{"compound": "Ba2CoMoO6", "space_group": "P4/mmm", "method": "DFT-PBEsol", "DOS near EF (about ±0.2 eV) [states/eV per atom]": 0.376, "electron spin polarization in an energy window around EF [%]": -61.90, "largest on-site spin moment [μ_B]": 2.371, "lab value": "Ba2CoMoO6 (Fm-3m): ordered moment 2 μB (for Co, 4 K, neutron diffraction)"}
{"compound": "orthorhombic Re₃B", "space_group": "Cmcm, #63", "system": "-1.5% strain along [100], no Poisson relaxation", "method": "DFT-PBEsol", "DOS near EF (about ±0.2 eV) [states/eV per atom]": 0.524, "strain energy Es [meV/atom]": 5.682, "uniaxial stress σ (positive in tension) [GPa]": -10.05}
{"compound": "monoclinic TaW₂Si₆", "space_group": "C2/m, #12", "method": "DFT-PBEsol", "DOS near EF (about ±0.2 eV) [states/eV per atom]": 0.238}
{"compound": "tetragonal Ga₂HfCo₂", "space_group": "I4/mmm, #139", "method": "DFT-PBE", "DOS near EF (about ±0.2 eV) [states/eV per atom]": 0.542}
{"compound": "NaCl-type LuN", "system": "(001) plane strained biaxially by +0.8%", "method": "WC", "DOS near EF (about ±0.2 eV) [states/eV per atom]": 0.040}
{"compound": "γ''-FeN", "method": "optB88-vdW", "DOS near EF (about ±0.2 eV) [states/eV per atom]": 0.620, "average Fermi velocity [10⁵ m/s]": 3.763}
{"compound": "hexagonal Pb₂MoHfS₄", "space_group": "P-6m2, #187", "system": "+4.5% strain along [1-100], no Poisson relaxation", "method": "rev-vdW-DF2", "DOS near EF (about ±0.2 eV) [states/eV per atom]": 0.599, "strain energy Es [meV/atom]": 16.73, "uniaxial stress σ (positive in tension) [GPa]": 4.994}
{"compound": "rhombohedral Ga₂PSb", "space_group": "R3m, #160", "method": "DFT-PBE", "DOS near EF (about ±0.2 eV) [states/eV per atom]": 0.047}
{"compound": "Mn2NiGaN", "space_group": "P4/mmm", "system": "+5.4% shear strain between [001] and [100]", "method": "PW91", "DOS near EF (about ±0.2 eV) [states/eV per atom]": 0.545, "electron spin polarization in an energy window around EF [%]": -1.57, "largest on-site spin moment [μ_B]": 1.554}
{"compound": "orthorhombic Bi₄Ga₄CdPt", "space_group": "C222, #21", "system": "external pressure of 4.5 GPa", "method": "BLYP", "DOS near EF (about ±0.2 eV) [states/eV per atom]": 0.481}
{"compound": "Si7C", "space_group": "P-43m", "system": "-1.5% biaxial strain in the (001) plane", "method": "GFN1-xTB (tight binding)", "DOS near EF (about ±0.2 eV) [states/eV per atom]": 0.196, "strain energy Es [meV/atom]": 4.230, "average of the two in-plane principal stresses (tension taken as positive) [GPa]": -2.377}
{"compound": "TiSnS2Se2", "space_group": "P2/m", "system": "-3% biaxial strain in the (100) plane", "method": "PBE+D3(BJ)", "DOS near EF (about ±0.2 eV) [states/eV per atom]": 0.183, "strain energy Es [meV/atom]": 15.07, "average of the two in-plane principal stresses (tension taken as positive) [GPa]": -3.947}